r²SCAN run on zinc-blende gallium phosphide finished: highest mode slope = 5.0 cm-1/GPa, highest mode Gruneisen parameter = 1.23, least Gruneisen parameter of modes from 50 cm-1 = 1.23, bulk modulus = 88 GPa [measured: bulk modulus = 87.4 GPa (zincblende, EXAFS)]
r²SCAN run on delafossite copper gallium oxide finished: highest mode slope = 5.1 cm-1/GPa, highest mode Gruneisen parameter = 1.18, least Gruneisen parameter of modes from 50 cm-1 = -0.1, bulk modulus = 167 GPa [measured: bulk modulus = 202 GPa (delafossite, powder)]
r²SCAN run on orthorhombic GeO₄Ti (space group Cmmm) finished: highest mode slope = 5.2 cm-1/GPa, highest mode Gruneisen parameter = 1.50, least Gruneisen parameter of modes from 50 cm-1 = -4.0, bulk modulus = 236 GPa
r²SCAN run on NbIrSi (space group Pnma) finished: highest mode slope = 2.9 cm-1/GPa, highest mode Gruneisen parameter = 1.67, least Gruneisen parameter of modes from 50 cm-1 = 1.46, bulk modulus = 261 GPa
r²SCAN+rVV10 run on spinel Cr₂CuTe₄ finished: highest mode slope = 5.9 cm-1/GPa, highest mode Gruneisen parameter = 1.56, least Gruneisen parameter of modes from 50 cm-1 = -0.2, bulk modulus = 65 GPa
r²SCAN+rVV10 run on Hg3BeTe4 (space group P-43m) finished: highest mode slope = 16.0 cm-1/GPa, highest mode Gruneisen parameter = 1.89, least Gruneisen parameter of modes from 50 cm-1 = 1.5, bulk modulus = 47 GPa
r²SCAN run on FeB-type HfB (space group Pnma) finished: highest mode slope = 4.0 cm-1/GPa, highest mode Gruneisen parameter = 1.25, least Gruneisen parameter of modes from 50 cm-1 = 1.1, bulk modulus = 202 GPa
r²SCAN run on half-Heusler AuErPb finished: highest mode slope = 3.0 cm-1/GPa, highest mode Gruneisen parameter = 2.10, least Gruneisen parameter of modes from 50 cm-1 = 1.9, bulk modulus = 84 GPa
r²SCAN run on tetragonal CuO₄Rh₂ finished: highest mode slope = 5.5 cm-1/GPa, highest mode Gruneisen parameter = 1.57, least Gruneisen parameter of modes from 50 cm-1 = -0.12, bulk modulus = 163 GPa
r²SCAN run on hexagonal PrRhSn (space group P-62m) finished: highest mode slope = 3.8 cm-1/GPa, highest mode Gruneisen parameter = 2.09, least Gruneisen parameter of modes from 50 cm-1 = 1.4, bulk modulus = 105 GPa
r²SCAN run on Y2InSbO7 (space group Imma) finished: highest mode slope = 5.1 cm-1/GPa, highest mode Gruneisen parameter = 1.13, least Gruneisen parameter of modes from 50 cm-1 = 0.7, bulk modulus = 177 GPa
r²SCAN run on tetragonal BeS₂Zn (space group I-42d) finished: highest mode slope = 9.7 cm-1/GPa, highest mode Gruneisen parameter = 1.52, least Gruneisen parameter of modes from 50 cm-1 = -0.2, bulk modulus = 87 GPa
r²SCAN+rVV10 run on orthorhombic Al₂Ba₃P₄ (space group Pnma) finished: highest mode slope = 9.4 cm-1/GPa, highest mode Gruneisen parameter = 1.01, least Gruneisen parameter of modes from 50 cm-1 = 0.29, bulk modulus = 47 GPa
r²SCAN run on cubic zinc sulfide finished: highest mode slope = 6.2 cm-1/GPa, highest mode Gruneisen parameter = 1.78, least Gruneisen parameter of modes from 50 cm-1 = 1.78, bulk modulus = 79 GPa [measured: bulk modulus = 77.1 GPa]
r²SCAN run on orthorhombic O₅Y₂Zr (space group Pnma) finished: highest mode slope = 3.3 cm-1/GPa, highest mode Gruneisen parameter = 0.94, least Gruneisen parameter of modes from 50 cm-1 = 0.4, bulk modulus = 185 GPa
r²SCAN+rVV10 run on anti-Ruddlesden-Popper OP₂Sr₄ (space group I4/mmm) finished: highest mode slope = 12.4 cm-1/GPa, highest mode Gruneisen parameter = 1.80, least Gruneisen parameter of modes from 50 cm-1 = -0.1, bulk modulus = 56 GPa